PBE0 predicts that Sr2ZrTiO6 in C2/m (+1.6% biaxial strain in the (001) plane, other dimensions held) has a calculated lowest direct bandgap of 4.844 eV.

HSE06 gives In2GaN3 in P3m1 a calculated lowest direct bandgap of 0.962 eV.

Experimentally, Xe (Fm-3m) at ambient pressure has an optical gap of 8.37 eV (n=1 exciton in vacuum-ultraviolet absorption). HSE12s predicts that Xe in P63/mmc (at 3 GPa) has a calculated lowest direct bandgap of 7.688 eV.

HSE06 predicts that CdB2GeO6 in R-3 has a calculated lowest direct bandgap of 5.782 eV.

HSE06 gives ZnSiPSb in I2_12_12_1 a calculated lowest direct bandgap of 1.105 eV.

rVV10 gives TeSbI in P3m1 a calculated lowest direct bandgap of 0.731 eV.

HSE06 gives MgTlO6Br in P312 (remark: doubtful) a calculated lowest direct bandgap of 1.487 eV.

GW (G0W0 from HSE06) gives HgZnSSe in Pmm2 a calculated lowest direct bandgap of 1.298 eV.

HSE06 predicts that Ba5Ta4O15 in P-3m1 (+3% biaxial strain in the (0001) plane, other dimensions held) has a calculated lowest direct bandgap of 4.460 eV.

GGA-PBEsol predicts that Pb2In2O5 in P4/mmm (keeping the Ba2In2O5 lattice) has a calculated lowest direct bandgap of 1.013 eV.

HSE06+D3 predicts that HfPtSSe3 in P3m1 has a calculated lowest direct bandgap of 1.685 eV.

DD-r2SCANH gives HfSiC2 in P6_3mc (under 2.5 GPa pressure) a calculated lowest direct bandgap of 1.831 eV.

GGA-PBEsol predicts that KGaSe2 in I-42d has a calculated lowest direct bandgap of 1.739 eV.

M08-SO predicts that GaAl5P6 in P-4m2 has a calculated lowest direct bandgap of 4.132 eV.

GW (G0W0 from HSE06) predicts that CdHgBe2Te4 in P3m1 has a calculated lowest direct bandgap of 1.625 eV.

optB88-vdW predicts that MgHgZn3Te5 in R3m has a calculated lowest direct bandgap of 0.273 eV.

LDA gives Mg3ZnO4 in P3m1 (uniaxial strain ∥ [0001]: -2%) a calculated lowest direct bandgap of 2.170 eV.

MS2 gives TlHfS2Cl in P21/m (-3% uniaxial strain along [010]) a calculated lowest direct bandgap of 1.546 eV.

WC predicts that HfSeH2 in R3m (-1.5% biaxial strain in the (0001) plane) has a calculated lowest direct bandgap of 0.514 eV.

HSE06 gives W3MoSe8 in P-6m2 (+1.2% biaxial strain in the (0001) plane) a calculated lowest direct bandgap of 1.484 eV.

DD-r2SCANH predicts that Sc2AlN3 in C2/m (shear strain of +1.5% between the [010] and [100] directions) has a calculated lowest direct bandgap of 2.553 eV.

PBE0 predicts that CdZnSi2As4 in I-4 (-1% equibiaxial strain in (100)) has a calculated lowest direct bandgap of 2.362 eV, an E_strain of 1.666 meV atom⁻¹ and a ⟨σ∥⟩ (tension positive) of -1.183 GPa.

SCAN predicts that hexagonal GeSb4Te7 in P-3m1 has a calculated lowest direct bandgap of 0.254 eV.

GGA-PBEsol predicts that Pb3MgSnTe5 in R3m has a calculated lowest direct bandgap of 0.467 eV.

In the lab, unstrained Al2S3 (P61) shows a band gap of 4.1 eV. HSE06+D3(BJ) predicts that Al2S3 in P3m1 (keeping the Al2Se3 lattice) has a calculated lowest direct bandgap of 3.354 eV.

r2SCAN+SOC gives Cs3RbCu2P2 in Pm a calculated lowest direct bandgap of 1.138 eV.

HSE06 predicts that BaTa2F6 in P-31m has a calculated lowest direct bandgap of 0.613 eV and a hole effective mass mh* harmonically averaged over directions of 0.246 m_e.

HSE06 gives MgLu2O4 in Cmce (keeping the MgLa2O4 lattice) a calculated lowest direct bandgap of 4.353 eV.

HSE06 predicts that Mg2CuAlSe4 in I-42m (+3% equibiaxial strain in (100)) has a calculated lowest direct bandgap of 2.598 eV, an E_strain of 7.836 meV atom⁻¹ and a ⟨σ∥⟩ (tension positive) of 1.701 GPa.

r²SCAN gives Ba2STe in R3m a calculated lowest direct bandgap of 2.280 eV.

vdW-DF3-opt2 predicts that BeCd2O3 in Imm2 (keeping the BeZn2O3 lattice) has a calculated lowest direct bandgap of 0.665 eV.

HSE06 predicts that Ba2MgCrO6 in Fm-3m has a calculated lowest direct bandgap of 1.740 eV.